We ran DFT-r2SCAN on Ba2Ir3PdSn4 intermetallic (P-4m2, no. 115) and found that its electrons per atom (filled shells, Sn 5s) is 1.5, its band centre from the Fermi level (filled shells, Sn 5s) is -7.69 eV, its electrons per atom (filled shells, Sn 5p) is 2.8 and its band centre from the Fermi level (filled shells, Sn 5p) is -3.14 eV.

When CeFe4Sb12 (cerium iron antimonide) (Im-3, no. 204) is calculated with DFT-r2SCAN, the plasma frequency is 0.93 eV, the rms Fermi velocity is 1.90 ×10⁵ m/s, the resistivity times mean free path is 116 ×10⁻¹⁶ Ω m² and the spin polarisation of current is 100 %.

We ran r2SCAN+rVV10 on BaPd2BiSb (P21/m) and found that its resistivity times mean free path along worst axis is 64.4 ×10⁻¹⁶ Ω m².

We ran r2SCAN+rVV10 on KCuP2Se5 (P21/c, no. 14) and found that its hole mass (at 11° from the normal to the bc plane) is 2.1 m_e, its hole mass (along b) is 2.1 m_e and its hole mass (at 11° from c) is 5.5 m_e.

We ran DFT-r2SCAN on BaLaCu2As2 (barium lanthanum copper arsenide) (P-3m1, no. 164) and found that its nearest neighbours (Cu–As) is 2.44 Å, its nearest neighbours (La–Cu) is 3.16 Å and its nearest neighbours (Ba–As) is 3.41 Å.

When Cu2CoSnSe4 (I-42m) is calculated with DFT-r2SCAN, the electrons per atom (filled shells, Cu 3d) is 9.7, the band centre from the valence band top (filled shells, Cu 3d) is -2.00 eV, the electrons per atom (filled shells, Co 3d) is 7.5, the band centre from the valence band top (filled shells, Co 3d) is -2.79 eV, the electrons per atom (filled shells, Sn 5s) is 1.4 and the band centre from the valence band top (filled shells, Sn 5s) is -8.33 eV.

We ran DFT-r2SCAN on SrTm2O4 (strontium thulium oxide) (Pnma, no. 62) and found that its volume is 14.0 Å³ per atom. Experiment gives SrTm2O4 (Pnma) a volume of 14.26 Å³/atom (diffraction).

We ran r2SCAN+rVV10 on Ba3LuCrS6 (barium lutetium chromium sulfide) (R-3c, no. 167) and found that its volume is 24.9 Å³ per atom.

We ran DFT-r2SCAN on niobium(IV) oxide (C2/m, no. 12) and found that its permittivity at 633 nm (ε1) is 6.7 and its permittivity at 633 nm (ε2) is 5.6.

We ran r2SCAN+rVV10 on PbIn2ThTe4 (lead indium thorium telluride) (P2/m, no. 10) and found that its mean electron effective mass is 0.98 electron masses.

When ZrCo4P2 (P42/mnm) is calculated with DFT-r2SCAN (remark: metallic, and in good metals electrons carry most of the heat), the bulk over shear modulus is 1.85, the longitudinal sound speed is 6.72 km/s, the transverse sound speed is 3.76 km/s, the mean sound speed is 4.19 km/s, the Debye temperature is 545 K and the minimum lattice thermal conductivity is 1.5 W/(m K).

When TiCrAs (titanium chromium arsenide) (P-62m, no. 189) is calculated with DFT-r2SCAN, the interband ε2 (3 eV) is 14 and the interband ε2 (5 eV) is 10.